Simulation summary

According to HSE06, hexagonal MgY2Te4 (P-6m2, hexagonal) has a computed Eg^dir of 1.758 eV.
According to PBE, orthorhombic In7P3Sb4 (Imm2, orthorhombic) (+0.5% [100] uniaxial strain) has an E_strained − E_unstrained of 0.134 meV atom⁻¹ and a uniaxial stress σ (positive in tension) of 0.285 GPa.
According to GFN1-xTB (tight binding), 2H-GeC (wurtzite input cell) has a V/N of 12.4 Å³/atom.
According to LDA, trigonal CoNiTe2 (P-3m1, trigonal) (uniaxial [0001] strain of +2%, laterally clamped) has a N(E) within ~0.2 eV of EF of 0.832 states/eV per atom and an average electron speed at the Fermi level of 3.217 10⁵ m/s.
Experiment gives unstrained Pt0.5Ni0.5 (alloy, disordered fcc, Fm-3m) a band gap of 0 eV (a metal, no gap). At the PBE level, tetragonal NiPt (P4/mmm, tetragonal) (lattice fixed to that of NiFe) shows a computed energy gap of 0.00 eV.
According to HSE06, rhombohedral Zr2Rh4AlAs (R-3m, rhombohedral) has a computed energy gap of 0.00 eV.
According to PBEsol, trigonal ordered Sc0.5Ga0.5N (P3m1, trigonal) has a ρ of 5.744 g/cm3, a nearest-neighbor distance averaged over all atoms of 2.165 Å, a unit-cell parameter a of 3.099 Å and a unit cell dimension c of 14.88 Å.
According to LDA, tetragonal PtZnAl4 (I422, tetragonal) (-0.8% [001] uniaxial strain) has a V/N of 15.5 Å³/atom.
At the GW (G₀W₀@PBEsol) level, tetragonal BaTe3 (P-421m, tetragonal) shows a computed energy gap of 1.08 eV.
At the PBEsol level, a two-dimensional (2D) nanosheet of WSe2 shows an E_vac − E_CBM of 3.53 eV.
At the PET-OMat-S (machine-learned potential) level, trigonal HfSiCSn (P3m1, trigonal) (remark: doubtful: the cell's symmetry or starting geometry may have kept it from a lower structure) shows a C11 of 145.6 GPa, a C12 of 63.33 GPa, a C13 of 49.39 GPa, a C33 of 270.9 GPa and a C44 of -34.27 GPa.
According to r2SCAN, a sheet of NbWReS6 (+1.2% biaxial strain in its plane) has an ionisation energy of 5.82 eV.
At the r2SCAN+D3(BJ) level, orthorhombic NbNBr (Pmn21, orthorhombic) shows a ρ of 4.852 g/cm3, a nearest-neighbor distance averaged over all atoms of 2.130 Å, a unit-cell parameter a of 3.241 Å, a b of 7.959 Å, a unit cell dimension c of 4.958 Å and a mean distance d_avg of the 2 nearest atoms from the Br site of 2.657 Å.
At the r2SCAN level, hexagonal AsF5 (P63/mmc, hexagonal) (remark: doubtful) shows a hole conductivity effective mass (directional harmonic mean) of 8.247 m0.
At the PET-OMat-S+D3(BJ) (machine-learned potential) level, monoclinic BiSbSeTe2 (Cm, monoclinic) shows a formation energy from the elements of -0.22 eV/atom.
According to rVV10, rhombohedral NaYF4 (R-3m, rhombohedral) (+0.5% [0001] uniaxial strain) has a V/N of 14.1 Å³/atom.
When NiMnSb (F-43m) at ambient pressure is measured, the volume is 17.23 Å³/atom (diffraction). At the SevenNet-0 (machine-learned potential) level, half-Heusler NiMnSb (under 20 GPa pressure) shows a V/N of 14.7 Å³/atom.
At the PBEsol level, anti-CdI2-type Ta2C (-2.4% isotropic strain within the (0001) plane) shows a strain along the (0001) plane normal of 1.440 %.
According to PBEsol, rhombohedral AgCuCl2 (R-3m, rhombohedral) (remark: doubtful: the gap is so narrow that the bands may be crossed or inverted) has a computed energy gap of 0.05 eV.
At the PBEsol level, rhombohedral Mn2NiPdSb2 (R3m, rhombohedral) shows a ρ of 8.079 g/cm3, a nearest-neighbor distance averaged over all atoms of 2.533 Å, a unit-cell parameter a of 4.210 Å, a unit cell dimension c of 20.83 Å and a mean distance d_avg of the 8 nearest atoms from the Pd site of 2.633 Å.
At the PBEsol level, SiSn (I-4m2) shows a V/N of 21.0 Å³/atom.
According to PBEsol, tetragonal Sr2TiSnO6 (I4/m, tetragonal) (-0.8% [100] uniaxial strain) (remark: without LO-TO splitting) has a highest optical phonon frequency at Γ of 788 cm⁻¹.
Measurements on unstrained SiO2 (P41212) find a volume of 14.27 Å³/atom (diffraction). At the Vashishta (force field) level, α-cristobalite SiO2 (+2% [110] uniaxial strain) shows a V/N of 13.7 Å³/atom.
According to r2SCAN, Cs2PtBr6 (Fm-3m) (on the lattice of Cs2PtI6) has a nearest-neighbor distance averaged over all atoms of 2.857 Å and a mean distance between the Br site and its first-shell neighbors of 2.500 Å.